Calculations on ordered AgTa0.5Nb0.5O3 (space group #146) with DFT-HSE06 yield a computed least direct gap of 3.49 eV. Calculations on GaAgBr4 (space group #88) with DFT-HSE06 yield a computed least direct gap of 3.74 eV. With r2SCAN+rVV10, we obtain for CaSbS2I (space group #12) a computed least direct gap of 1.46 eV. Calculations on M-Nb2O5 (space group #139) with DFT-HSE06 yield a computed least direct gap of 3.29 eV. Measurements on Nb2O5 (orthorhombic, Pbam) find a band gap of 3.5 eV. Calculations on P5S (space group #44) with DFT-HSE06 yield a computed least direct gap of 2.12 eV. With DFT-HSE06, we obtain for CdCs2O2 (space group #139) a computed least direct gap of 3.11 eV. With DFT-HSE06, we obtain for Li4CuCl3 (space group Pm-3m) a computed least direct gap of 3.26 eV. Calculations on LiI (space group #129) with HSE06+D3 yield a computed least direct gap of 4.88 eV, a density of 3.95 g/cm³ and an energy above competing phases of 57 meV/atom. When LiI (Fm-3m) is measured, the optical gap is 5.94 eV (lowest exciton peak) and the density is 4.06 g/cm³ (activated scintillator).